Task: estimate the r2SCAN result for Co3Ag3Cu (Cm).
Answer: E_form 0.31 eV atom⁻¹

Task: estimate the HSE06 result for Y4Ir3Au (P4/mmm) (uniaxial strain ε = +3% along [100]).
Answer: calculated electronic band gap 0.00 eV

Q: What does PBEsol give for Mn3Pt (P-4m2) (biaxially strained by +3% in the (100) plane)?
A: The magnetic moment is 0.00 μB/atom.

Q: What does PBEsol give for scandium sesquioxide (Sc2O3) (R-3)?
A: The ε_s is 18.8.
In the lab, Sc2O3 (bixbyite, Ia-3) shows a static permittivity of 14.

Task: estimate the PBEsol result for Mn2FeCoC4 (I-4) (-1.2% uniaxial strain along [001]).
Answer: calculated electronic band gap 0.00 eV

Task: estimate the r2SCAN result for WCo4Ti5 (P4/mmm) (remark: doubtful: the cells may be in different spin or electronic states, so their differences needn't come from the stated change).
Answer: reflectivity at 589 nm 52.36 % and real part of the complex refractive index at 193 nm 0.845

Q: What does PET-OMAD-S (machine-learned potential) give for Cu3Au-type Pt3In?
A: The atomic volume is 15.9 A^3/atom.
In the lab, it shows a volume of 15.86 Å³/atom (diffraction).

Q: What does r2SCAN+D3(BJ)-ATM give for monoclinic Cu2SiS3 ([100]–[010] shear strain: +1.8%)?
A: The m_h* (harmonic average over directions) is 0.714 mₑ, the elastic strain energy is 0.753 meV atom⁻¹ and the shear component of the stress tensor is 0.778 GPa.

Task: estimate the PBEsol result for ThCu2Sb2 (P-3m1).
Answer: bulk modulus B_0 86 GPa

Task: estimate the r2SCAN result for V7Li (I4/mmm).
Answer: mean density of states in a window of roughly ±0.2 eV centred on E_F 1.344 states/eV per atom

Task: estimate the SevenNet-l3i5 (machine-learned potential) result for ordered Ge0.5Sn0.5S0.5Te0.5 (R3m).
Answer: atomic volume 27.3 A^3/atom

Q: What does HSE06+BSE give for Mg4TiSnO8 (P-1)?
A: The lowest direct exciton binding energy is 1.282 eV, the photon energy of the first optically allowed exciton resonance is 3.487 eV and the BSE refractive index at 589 nm is 2.000.

Q: What does r2SCAN give for V2CrCu (P4/mmm)?
A: The atomic volume is 12.3 A^3/atom.

Q: What does PBEsol give for GaNbO4 (C2/m) (+1.5% uniaxial strain along [100], other dimensions held)?
A: The m_e* is 1.85 mₑ.

Task: estimate the rVV10 result for α-tetrathiafulvalene (C6H4S4) (P21/c) (at 1.5 GPa) (remark: doubtful).
Answer: m_e* 1.31 mₑ

Q: What does HSE06+D3(BJ) give for Pt5PdS12 (C2/m) (uniaxial strain ε = -0.8% along [100])?
A: The m_e* is 0.35 mₑ.

Task: estimate the rMS-RPBEl result for TiNiCo2 (P4/mmm) (at 7.5 GPa).
Answer: calculated electronic band gap 0.00 eV

Task: estimate the AK13 result for B-ditantalum pentoxide (remark: doubtful).
Answer: m_h* (harmonic average over directions) 4.553 mₑ

Task: estimate the r2SCAN+D3(BJ) result for fcc Ar (Fm-3m) (+1.6% biaxial strain in the (111) plane, other dimensions held).
Answer: m_e* 0.57 mₑ
When unstrained Ar (solid, Fm-3m) is measured, the electron mass is 0.5 m_e (from Wannier series of Xe impurity, impurity exciton spectra).

Task: estimate the LDA result for In2TeS4 (C2/m).
Answer: calculated min. direct gap 1.085 eV

Q: What does MS0 give for Mg2ScBiO6 (R3)?
A: The E_form is -2.45 eV atom⁻¹.

Task: estimate the PBEsol result for HfPd6Al (Amm2).
Answer: E_form -0.78 eV atom⁻¹

Task: estimate the WC result for RhIn (C2/m).
Answer: reflectivity at 589 nm 50.83 %, real part of the complex refractive index at 589 nm 2.418, Im(ñ) at 589 nm 2.826, real part of the complex refractive index at 193 nm 1.656 and Im(ñ) at 193 nm 2.190

Q: What does r2SCAN-L give for Ta3Mo4 (R3m) (remark: doubtful: it includes the strain energy of another functional's geometry)?
A: The E_form is -0.13 eV atom⁻¹.